compound  space group  system  functional  remark  result  measured
BaMgCu2P2  P-3m1  +3% biaxial strain in the (10-10) plane  DFT-PBEsol  -  density of states within about 0.2 eV of the Fermi level 0.136 states/eV per atom; energy relative to the unstrained cell 12.96 meV/atom; mean in-plane stress, positive in tension 3.688 GPa  -
Ba3SrMg4  P4/mmm, No. 123  -  DFT (LDA)  -  density of states within about 0.2 eV of the Fermi level 0.755 states/eV per atom  -
Ir5Au  P4/mmm, No. 123  -  DFT-r2SCAN  -  bulk modulus 312 GPa  -
LaTiNO2  Pmma  -  DFT-r2SCAN  -  volume 12.3 Å³ per atom  -
rhombohedral AgBiSe2  -  -  MN12-L  -  onset of strong absorption (10 per μm) 1.608 eV; reflectance at 589 nm 55.80 %; refractive index at 589 nm 6.290; extinction coefficient at 589 nm 1.942; refractive index at 193 nm 1.120; extinction coefficient at 193 nm 1.520  -
Ba3Nb2TiO9  P-3m1, No. 164  -  DFT-r2SCAN  -  density of states within about 0.4 eV of the Fermi level 0.241 states/eV per atom  -
K2BaTa2O7  I4/mmm  -  DFT (LDA)  -  volume 14.1 Å³ per atom  -
Cd2Mg5S7  R3m, No. 160  -  PET-OMat-S (machine-learned potential)  -  lowest optical phonon at the zone centre (negative if imaginary) 29.24 cm⁻¹  -
TiNi6Ga  P4/mmm, No. 123  +5.4% shear, axes [100] and [001]  DFT-HSE06  -  calculated band gap 0.00 eV  -
bromoform (CHBr3)  P6_3, No. 173  at 4 GPa  HSE06+D3  -  calculated band gap 4.74 eV  -
Ge5Si2  R3m, No. 160  at 6 GPa  DFT-HSE06  -  calculated smallest direct gap 1.405 eV  -
Mn2CAs2O2  C2/m, No. 12  -  mTASK  -  density of states within about 0.4 eV of the Fermi level 0.214 states/eV per atom; largest spin moment on one atom 4.504 μB  -
Ag3Cu3Ga2  Pmmm, No. 47  -  BEEF-vdW  -  density of states within about 0.2 eV of the Fermi level 0.299 states/eV per atom  -
ScNiBi2  P4/nmm, No. 129  at 1.5 GPa  DFT-r2SCAN  -  change in volume -1.943 %  -
Ti6Co5Pd  Immm, No. 71  -  DFT-r2SCAN  -  density 6.904 g/cm³; mean distance to the nearest neighbour 2.576 Å; lattice constant a 4.269 Å; lattice constant b 6.066 Å; lattice constant c 12.79 Å; mean distance from the Pd site to its 8 nearest neighbours 2.671 Å  -
FeIr3  Pm-3m, No. 221  in the unit cell of UIr3  DFT-r2SCAN  -  net magnetic moment 1.12 μB per atom  -
PdCu4  C2/m, No. 12  -  DFT-r2SCAN  -  volume 12.3 Å³ per atom  PdCu4 (P42/m): volume 12.44 Å³/atom (diffraction)
CuHg2TlSe4  Cm, No. 8  -  DFT-r2SCAN  -  formation energy -0.25 eV per atom  -
WTe3  Cmcm, No. 63  in the unit cell of NbTe3  DFT (LDA)  -  density of states within about 0.2 eV of the Fermi level 0.479 states/eV per atom  -
MgSnPSb  I212121  -  mTASK  -  calculated band gap 1.73 eV  -
Zr3Bi2Sb  Cmcm, No. 63  -1.5% [010] uniaxial strain  DFT-HSE06  -  calculated band gap 0.00 eV  -
W2B3  Cmcm, No. 63  -  MACE-MPA-0 (machine-learned potential)  without LO-TO splitting  highest zone-center phonon frequency 798 cm⁻¹  -
Mg2SiS4  P-3m1, No. 164  +2% [11-20] uniaxial strain  DFT-r2SCAN  -  volume 20.1 Å³ per atom  -
Pd3Mg  I4/mmm, No. 139  -  WC  doubtful: the average over energy may be far from the value at the Fermi level itself, and can even change the other way  density of states within about 0.2 eV of the Fermi level 0.720 states/eV per atom  -